{"formula": "HfMoS3Te", "sg": "P3m1", "xc": "HSE06+D3(BJ)", "remark": "doubtful: the cells may be in different spin or electronic states, so their differences needn't come from the stated change; without LO-TO splitting", "maximum zone-center phonon frequency (no LO-TO splitting) [cm⁻¹]": 468}
{"formula": "zircon-type LuPO4", "sg": "I41/amd", "case": "at 4 GPa", "xc": "DFT (PBEsol)", "remark": "without LO-TO splitting", "maximum zone-center phonon frequency (no LO-TO splitting) [cm⁻¹]": 1070, "observed": "LuPO4 (I41/amd) at ambient pressure: highest zone-centre phonon = 1067 cm⁻¹ (295 K, micro-Raman)"}
{"formula": "Y-Co-Ga compound Y₃Co₂Ga", "sg": "P4/mmm, No. 123", "xc": "SevenNet-l3i5 (machine-learned potential)", "remark": "without LO-TO splitting", "maximum zone-center phonon frequency (no LO-TO splitting) [cm⁻¹]": 189}
{"formula": "As1 B4 P1 Sb2", "sg": "Amm2, No. 38", "case": "under biaxial strain of +1.5% in the (010) plane", "xc": "r2SCAN meta-GGA", "remark": "without LO-TO splitting", "maximum zone-center phonon frequency (no LO-TO splitting) [cm⁻¹]": 689}
{"formula": "D019 Fe₃Sn", "sg": "P6₃/mmc, No. 194", "xc": "r2SCAN meta-GGA", "remark": "without LO-TO splitting", "maximum zone-center phonon frequency (no LO-TO splitting) [cm⁻¹]": 266}
{"formula": "Hf1 S1 Se1", "sg": "P3m1, No. 156", "case": "under 8 GPa", "xc": "PET-OMat-S+D3(BJ) (machine-learned potential)", "remark": "without LO-TO splitting", "maximum zone-center phonon frequency (no LO-TO splitting) [cm⁻¹]": 363}
{"formula": "Cs₂RbTlCl₄ (cesium rubidium thallium chloride)", "sg": "I4/mmm, No. 139", "case": "under uniaxial strain of +2% in the [001] direction", "xc": "r2SCAN meta-GGA", "remark": "without LO-TO splitting", "maximum zone-center phonon frequency (no LO-TO splitting) [cm⁻¹]": 137}
{"formula": "Au3 Cs3 I3 K1 Rb2", "sg": "Cm, No. 8", "xc": "DFT (PBEsol)", "remark": "without LO-TO splitting", "maximum zone-center phonon frequency (no LO-TO splitting) [cm⁻¹]": 96}
{"formula": "Ca2 I1 In1 O6", "sg": "R3, No. 146", "xc": "HSE06 hybrid DFT", "remark": "without LO-TO splitting", "maximum zone-center phonon frequency (no LO-TO splitting) [cm⁻¹]": 707}
{"formula": "tetragonal scheelite BiVO₄", "sg": "I4₁/a, No. 88", "xc": "r²SCAN+D3(BJ)", "remark": "without LO-TO splitting", "maximum zone-center phonon frequency (no LO-TO splitting) [cm⁻¹]": 829, "observed": "BiVO4 (monoclinic fergusonite-type (scheelite-derived), C2/c): highest zone-centre phonon = 830 cm⁻¹ (single crystal, 300 K, Raman spectroscopy)"}
{"formula": "As1 In6 P2 Sb3", "sg": "P3m1, No. 156", "xc": "DFT (PBEsol)", "remark": "without LO-TO splitting", "maximum zone-center phonon frequency (no LO-TO splitting) [cm⁻¹]": 299}
{"formula": "Sr₃AuN (strontium gold nitride)", "sg": "Pm3̄m, No. 221", "xc": "DFT (PBEsol)", "remark": "without LO-TO splitting", "maximum zone-center phonon frequency (no LO-TO splitting) [cm⁻¹]": 233}